WZrTe8 [P422] by DFT-PBEsol -> lattice parameter a 6.462 angstrom, length of lattice vector c 6.862 angstrom, crystallographic density Dx 7.510 g/cm3, average nearest-neighbor distance ⟨dNN⟩ 2.834 angstrom, distance from tungsten to the closest atom in its first coordination shell 2.823 angstrom, longest center-to-vertex distance in the W coordination polyhedron 2.823 angstrom
Bi2Hg3S2Cl8 [C2/m], biaxially strained by -1% in the (001) plane by r2SCAN+D3(BJ) -> lattice parameter a 12.90 angstrom, b lattice parameter 7.352 angstrom, length of lattice vector c 9.329 angstrom, crystallographic density Dx 5.734 g/cm3, average nearest-neighbor distance ⟨dNN⟩ 2.585 angstrom, distance from bismuth to the closest atom in its first coordination shell 2.609 angstrom [measured: Bi2Hg3S2Cl8 (C2/m): a = 12.938, b = 7.383, c = 9.261 Å (on the paper's own axes); unstrained Bi2Hg3S2Cl8 (monoclinic): density 5.744 g/cm³ (X-ray density)]
SnPb3SeTe3 [P4/mmm], under uniaxial strain of -1% in the [110] direction by DFT-PBEsol -> lattice parameter a 4.437 angstrom, length of lattice vector c 12.63 angstrom, crystallographic density Dx 8.025 g/cm3, average nearest-neighbor distance ⟨dNN⟩ 3.092 angstrom, distance from tellurium to the closest atom in its first coordination shell 3.115 angstrom, longest center-to-vertex distance in the Te coordination polyhedron 3.268 angstrom
WVTaN3 [Amm2], under uniaxial strain of -2.4% in the [001] direction by DFT-r2SCAN -> lattice parameter a 2.819 angstrom, b lattice parameter 2.881 angstrom, length of lattice vector c 14.45 angstrom, crystallographic density Dx 12.96 g/cm3, average nearest-neighbor distance ⟨dNN⟩ 2.134 angstrom, distance from tantalum to the closest atom in its first coordination shell 2.137 angstrom
VTiO4 [Cmmm], biaxially strained by +0.8% in the (100) plane by DFT-PBEsol -> lattice parameter a 6.421 angstrom, b lattice parameter 6.553 angstrom, length of lattice vector c 2.898 angstrom, crystallographic density Dx 4.434 g/cm3, average nearest-neighbor distance ⟨dNN⟩ 1.927 angstrom, distance from oxygen to the closest atom in its first coordination shell 1.922 angstrom
Mo4S3Se4Te [P3m1] by rev-vdW-DF2 -> lattice parameter a 3.279 angstrom, length of lattice vector c 25.79 angstrom, crystallographic density Dx 6.386 g/cm3, average nearest-neighbor distance ⟨dNN⟩ 2.495 angstrom
Sn3Ge3Se3TeS2 [Amm2], at p = 1.5 GPa by DFT-PBEsol -> lattice parameter a 5.737 angstrom, b lattice parameter 5.719 angstrom, length of lattice vector c 17.09 angstrom, crystallographic density Dx 5.939 g/cm3, average nearest-neighbor distance ⟨dNN⟩ 2.734 angstrom, distance from tin to the closest atom in its first coordination shell 2.663 angstrom
karrooite (Ti2MgO5), biaxially strained by +0.5% in the (001) plane by DFT-PBE -> lattice parameter a 3.774 angstrom, b lattice parameter 9.863 angstrom, length of lattice vector c 10.08 angstrom, crystallographic density Dx 3.543 g/cm3, average nearest-neighbor distance ⟨dNN⟩ 1.905 angstrom, distance from oxygen to the closest atom in its first coordination shell 1.819 angstrom [measured: Ti2MgO5 (Cmcm): a = 3.745, b = 9.728, c = 9.99 Å (diffraction, on the paper's own axes); unstrained Ti2MgO5 (Cmcm): density 3.58 g/cm³]
Sb2Se3 [Pnma], under uniaxial strain of +2% in the [010] direction by PBE+D3(BJ) -> lattice parameter a 11.61 angstrom, b lattice parameter 4.067 angstrom, length of lattice vector c 11.24 angstrom, crystallographic density Dx 6.014 g/cm3, average nearest-neighbor distance ⟨dNN⟩ 2.695 angstrom, distance from selenium to the closest atom in its first coordination shell 2.639 angstrom [measured: Sb2Se3 (Pnma): a = 11.781, b = 3.977, c = 11.631 Å (powder X-ray diffraction, on the paper's own axes); unstrained Sb2Se3 (orthorhombic, Pnma): density 5.84 g/cm³]
HgMgS2 [P3m1], +1% uniaxial strain along [0001] by DFT-PBE -> lattice parameter a 4.135 angstrom, length of lattice vector c 6.775 angstrom, crystallographic density Dx 4.784 g/cm3, average nearest-neighbor distance ⟨dNN⟩ 2.510 angstrom, distance from magnesium to the closest atom in its first coordination shell 2.484 angstrom, longest center-to-vertex distance in the Mg coordination polyhedron 2.494 angstrom
SnSi7C8 [Pm], biaxially strained by +1.5% in the (001) plane by DFT-PBE -> lattice parameter a 5.553 angstrom, b lattice parameter 3.199 angstrom, length of lattice vector c 10.32 angstrom, crystallographic density Dx 3.726 g/cm3, average nearest-neighbor distance ⟨dNN⟩ 1.913 angstrom, distance from tin to the closest atom in its first coordination shell 2.087 angstrom
MoTiC2 [R-3m], at p = 9 GPa by DFT-PBE -> lattice parameter a 3.030 angstrom, length of lattice vector c 14.99 angstrom, crystallographic density Dx 7.016 g/cm3, average nearest-neighbor distance ⟨dNN⟩ 2.144 angstrom, Ti-site bond length averaged over the 6 nearest neighbours 2.139 angstrom
cubic TiPbO3, at p = 10 GPa by DFT-PBEsol -> lattice parameter a 3.857 angstrom, crystallographic density Dx 8.771 g/cm3, average nearest-neighbor distance ⟨dNN⟩ 2.088 angstrom, distance from oxygen to the closest atom in its first coordination shell 1.929 angstrom, longest center-to-vertex distance in the O coordination polyhedron 1.929 angstrom, volume change -4.601 % [measured: TiPbO3 (cubic perovskite, Pm-3m) at ambient pressure: a = 3.961 Å; TiPbO3 (perovskite, P4mm) at ambient pressure: density 8.014 g/cm³ (from unit-cell volume)]
orthorhombic NiTiSi [Pnma], under uniaxial strain of +1.5% in the [010] direction by DFT-PBE -> lattice parameter a 6.128 angstrom, b lattice parameter 3.718 angstrom, length of lattice vector c 7.000 angstrom, crystallographic density Dx 5.606 g/cm3, average nearest-neighbor distance ⟨dNN⟩ 2.412 angstrom, distance from silicon to the closest atom in its first coordination shell 2.319 angstrom [measured: NiTiSi (Pnma): a = 6.139 Å (powder, Guinier X-ray diffraction, on the paper's own axes)]
ZnGeCSe [I212121], +3% biaxial strain in the (100) plane by DFT-PBEsol -> lattice parameter a 4.747 angstrom, b lattice parameter 5.256 angstrom, length of lattice vector c 10.92 angstrom, crystallographic density Dx 5.583 g/cm3, average nearest-neighbor distance ⟨dNN⟩ 2.119 angstrom, distance from germanium to the closest atom in its first coordination shell 1.973 angstrom
LaSbTe [P4/nmm], biaxially strained by -0.8% in the (110) plane by DFT-PBE -> lattice parameter a 4.413 angstrom, length of lattice vector c 9.565 angstrom, crystallographic density Dx 6.924 g/cm3, average nearest-neighbor distance ⟨dNN⟩ 3.188 angstrom, distance from tellurium to the closest atom in its first coordination shell 3.230 angstrom, longest center-to-vertex distance in the Te coordination polyhedron 3.363 angstrom [measured: unstrained LaSbTe (P4/nmm): a = 4.44 Å]
MoNbTa2C4 [Cm], biaxially strained by +2.4% in the (001) plane by DFT-PBE -> lattice parameter a 10.65 angstrom, b lattice parameter 3.218 angstrom, length of lattice vector c 5.415 angstrom, crystallographic density Dx 10.88 g/cm3, average nearest-neighbor distance ⟨dNN⟩ 2.204 angstrom, distance from carbon to the closest atom in its first coordination shell 2.183 angstrom
Al4GaIn2P7 [Imm2], biaxially strained by -1% in the (001) plane by DFT-PBE -> lattice parameter a 3.937 angstrom, b lattice parameter 27.58 angstrom, length of lattice vector c 5.690 angstrom, crystallographic density Dx 3.355 g/cm3, average nearest-neighbor distance ⟨dNN⟩ 2.399 angstrom, distance from indium to the closest atom in its first coordination shell 2.529 angstrom
AlCo2Ta [P4/mmm], ferromagnetic by DFT-PBEsol -> lattice parameter a 4.167 angstrom, length of lattice vector c 2.941 angstrom, crystallographic density Dx 10.60 g/cm3, average nearest-neighbor distance ⟨dNN⟩ 2.550 angstrom
MnAuC2O6 [R-3], at p = 5 GPa by DFT (LDA) -> lattice parameter a 4.736 angstrom, length of lattice vector c 15.06 angstrom, crystallographic density Dx 6.335 g/cm3, average nearest-neighbor distance ⟨dNN⟩ 1.460 angstrom, distance from oxygen to the closest atom in its first coordination shell 1.286 angstrom, longest center-to-vertex distance in the O coordination polyhedron 1.286 angstrom
CoRhLu [Imma] by DFT-PBEsol -> lattice parameter a 4.873 angstrom, b lattice parameter 5.259 angstrom, length of lattice vector c 7.153 angstrom, crystallographic density Dx 12.20 g/cm3, average nearest-neighbor distance ⟨dNN⟩ 2.622 angstrom, distance from rhodium to the closest atom in its first coordination shell 2.532 angstrom
WVO4 [Cmmm], -0.5% uniaxial strain along [010] by DFT-PBE -> lattice parameter a 6.643 angstrom, b lattice parameter 6.818 angstrom, length of lattice vector c 2.869 angstrom, crystallographic density Dx 7.637 g/cm3, average nearest-neighbor distance ⟨dNN⟩ 1.962 angstrom, distance from oxygen to the closest atom in its first coordination shell 1.941 angstrom
Sr2NiF6 [Cmce] by PBE+U -> lattice parameter a 16.82 angstrom, b lattice parameter 5.749 angstrom, length of lattice vector c 5.745 angstrom
CrCsP2Se7 [C2], under uniaxial strain of -0.5% in the [100] direction by DFT-PBE -> lattice parameter a 9.182 angstrom, b lattice parameter 10.31 angstrom, length of lattice vector c 7.452 angstrom, crystallographic density Dx 3.802 g/cm3, average nearest-neighbor distance ⟨dNN⟩ 2.396 angstrom, distance from phosphorus to the closest atom in its first coordination shell 2.209 angstrom
NiPtGeSi [Pm], biaxially strained by +2% in the (100) plane by DFT-PBEsol -> lattice parameter a 5.377 angstrom, b lattice parameter 3.543 angstrom, length of lattice vector c 5.993 angstrom, crystallographic density Dx 10.31 g/cm3, average nearest-neighbor distance ⟨dNN⟩ 2.369 angstrom, distance from platinum to the closest atom in its first coordination shell 2.378 angstrom
ReSTe [R3m], at p = 3 GPa by PBE+D3(BJ) -> lattice parameter a 3.198 angstrom, length of lattice vector c 19.13 angstrom, crystallographic density Dx 10.17 g/cm3, average nearest-neighbor distance ⟨dNN⟩ 2.487 angstrom, distance from sulfur to the closest atom in its first coordination shell 2.344 angstrom, longest center-to-vertex distance in the S coordination polyhedron 2.344 angstrom
SnSi3O8 [C2/m], under uniaxial strain of +2% in the [010] direction by DFT-PBE -> lattice parameter a 8.613 angstrom, b lattice parameter 5.820 angstrom, length of lattice vector c 4.372 angstrom, crystallographic density Dx 5.018 g/cm3, average nearest-neighbor distance ⟨dNN⟩ 1.828 angstrom, distance from tin to the closest atom in its first coordination shell 2.035 angstrom
Li2VO3 [Cc], spins ferromagnetic by DFT-PBE -> lattice parameter a 5.197 angstrom, b lattice parameter 8.494 angstrom, length of lattice vector c 5.023 angstrom, crystallographic density Dx 3.676 g/cm3, average nearest-neighbor distance ⟨dNN⟩ 1.966 angstrom, conventional unit cell angle β 113.2 °
LiH [Fm-3m] by DFT-PBEsol -> lattice parameter a 3.981 angstrom, crystallographic density Dx 0.837 g/cm3, average nearest-neighbor distance ⟨dNN⟩ 1.990 angstrom, distance from hydrogen to the closest atom in its first coordination shell 1.990 angstrom, longest center-to-vertex distance in the H coordination polyhedron 1.990 angstrom [measured: a = 4.085 Å (rock salt, X-ray diffraction), density 0.77 g/cm³ (293 K, approximate)]
AgCo [P-6m2], under uniaxial strain of -2% in the [11-20] direction by DFT-PBE -> lattice parameter a 2.715 angstrom, length of lattice vector c 4.614 angstrom, crystallographic density Dx 9.546 g/cm3, average nearest-neighbor distance ⟨dNN⟩ 2.655 angstrom, distance from cobalt to the closest atom in its first coordination shell 2.655 angstrom, longest center-to-vertex distance in the Co coordination polyhedron 2.787 angstrom
SnBi2CaO6 [R-3], biaxially strained by -1.5% in the (0001) plane by DFT-PBE -> lattice parameter a 6.008 angstrom, length of lattice vector c 14.61 angstrom, crystallographic density Dx 7.341 g/cm3, average nearest-neighbor distance ⟨dNN⟩ 2.169 angstrom, distance from oxygen to the closest atom in its first coordination shell 2.095 angstrom, longest center-to-vertex distance in the O coordination polyhedron 2.458 angstrom
NbWS4, sheet by DFT-PBEsol -> lattice parameter a 3.231 angstrom, b lattice parameter 5.611 angstrom, average nearest-neighbor distance ⟨dNN⟩ 2.411 angstrom, distance between the outermost atomic planes 3.131 angstrom, distance from niobium to the closest atom in its first coordination shell 2.437 angstrom, longest center-to-vertex distance in the Nb coordination polyhedron 2.461 angstrom